Computed values

1. tungsten trioxide (WO3) [P4/nmm, No. 129], neutral Cu in an interstitial position, 32 atoms/cell: r2SCAN meta-GGA largest shift of a host atom 0.067 Å
2. ordered InSe0.5S0.5 [Pm, No. 6], two-dimensional crystal, 1 ML: DFT-LDA calculated smallest direct gap 1.639 eV
3. CuIn2 [C2/m], (010) surface, 7.1 Å film: DFT-LDA work function 4.4 eV
4. Pb2CdS2Se [P-3m1, No. 164]: SevenNet-0 (machine-learned potential) volume 26 Å³/atom
5. InGaAsN [I212121, No. 24]: DFT (PBEsol) volume 18 Å³/atom
6. NaSb3F10 [P63], neutral F vacancy (site 2 of 4), 28-atom cell, from the pure elements: DFT (PBE) formation energy 4.6 eV
7. Ti3InN4 [Pm-3m, No. 221], N-site S (next to 6 Ti), 1 of 16 replaced: MACE-MPA-0 (machine-learned potential) substitution energy 0.8 eV
8. TiMoN2 [P-3m1, No. 164]: DFT (PBEsol) (remark: without LO-TO splitting) highest zone-center phonon frequency 622 cm-1
9. Ti2AlN MAX phase, N-site C, 1 of 8 replaced: DFT (PBE) density of states within about 0.4 eV of the Fermi level 0.439 states/eV per atom
10. TiTaAl2 [P2/m, No. 10], Al-site Cd (next to 6 Al, 2 Ta and 4 Ti), 1 of 18 replaced: r2SCAN meta-GGA substitution energy 1.0 eV
11. AgCrP2Se6 [C2, No. 5], two-dimensional crystal, 1 ML: DFT (PBE) hole mass (harmonic mean over directions) 1.814 m_e, largest spin moment on one atom 3.107 μB
12. L12 TiPt3 [Pm-3m], (111) surface, 9.0 Å film: PET-OMat-S (machine-learned potential) surface energy 1.6 J/m2
13. Al5GaN6 [P31m, No. 157]: r2SCAN meta-GGA volume 11 Å³/atom
14. NbMoSe4 [P-6m2, No. 187]: GFN1-xTB (tight binding) (remark: doubtful: it relaxed to a cell whose proportions differ from the given one's by over 8%) density of states within about 0.4 eV of the Fermi level 0.581 states/eV per atom
15. zincblende Si0.5Ge0.5 [F-43m, No. 216]: rSCAN calculated smallest direct gap 2.167 eV
16. chromium niobate (CrNbO4) [I-4m2, No. 119], (100) facet, d_slab = 3.9 Å: HSE06 hybrid DFT (remark: doubtful: this k-mesh is coarse for a metal) electron affinity 4.0 eV
17. TaWSe4 [P-6m2, No. 187], Se-site Cl (next to 3 W), +0.5% biaxial strain in the (0001) plane, 1/16 doping: PBE+D3(BJ) density of states within about 0.4 eV of the Fermi level 0.382 states/eV per atom
18. orthorhombic silicon disulfide [Ibam, No. 72], neutral Si monovacancy, 36 atoms/cell: r2SCAN+D3(BJ) mean outward shift of the defect site's first shell of neighbours -0.437 Å, largest shift of a host atom 0.928 Å
19. Co3Cu2 [Immm]: MEAM (force field) bulk modulus 160 GPa
20. InAl2N3 [P3m1, No. 156], neutral O in an interstitial position, 36 atoms/cell: HSE06@PBE calculated widest gap near the Fermi level 1.781 eV, calculated gap between filled and empty levels 1.781 eV
21. WMoS3Se [P3m1], neutral Mo-on-W antisite, 24-atom cell, from the pure elements: DFT (PBE) (remark: doubtful: it includes the strain energy of another functional's geometry) formation energy -0.2 eV
22. YSc5N6 [P-3m1, No. 164]: DFT (PBEsol) density of states within about 0.4 eV of the Fermi level 0.041 states/eV per atom
23. rhombohedral molybdenum disulfide, two-dimensional crystal, 5-layer stack: PBE+D3(BJ) (remark: doubtful) ionization energy 5.0 eV; vs experiment: MoS2 (2H monolayer, P63/mmc): ionisation energy 6.02 eV (monolayer, UPS)
24. GaAl2P3 [P3m1, No. 156]: DFT (PBEsol) bulk modulus 86 GPa
25. HfZr3Ti2N6 [Cm, No. 8]: DFT (PBEsol) density of states within about 0.4 eV of the Fermi level 0.384 states/eV per atom
26. (110) ZB indium phosphide surface, d_slab = 4.2 Å: DFT-LDA ionization energy 5.6 eV; vs experiment: ionisation energy 5.85 eV ((110) face, photoemission)
27. Mg4H2O5 [P-3m1, No. 164], two-dimensional crystal, 1 ML: r2SCAN+rVV10 calculated smallest direct gap 3.289 eV
28. ordered SnSe0.5S1.5 [P1, No. 1]: PET-MAD-S 1.6 (machine-learned potential) energy of mixing from SnS2 and SnSe2 in the I-42d structure 1.106 meV/atom
29. (11-20) CoCuSi4 surface [R-3m, No. 166], d_slab = 3.8 Å: DFT (PBE) work function 4.4 eV
30. AuAlSe2 [Pmn21, No. 31]: PBEsol+D3(BJ) (remark: doubtful: it includes the strain energy of another functional's geometry) formation energy -0.3 eV/atom
31. La3Pb7 [Cmmm, No. 65]: DFT-LDA volume 29 Å³/atom
32. (110) Heusler TiNi2Al surface, d_slab = 4.2 Å: DFT (PBE) density of states within about 0.2 eV of the Fermi level 1.161 states/eV per atom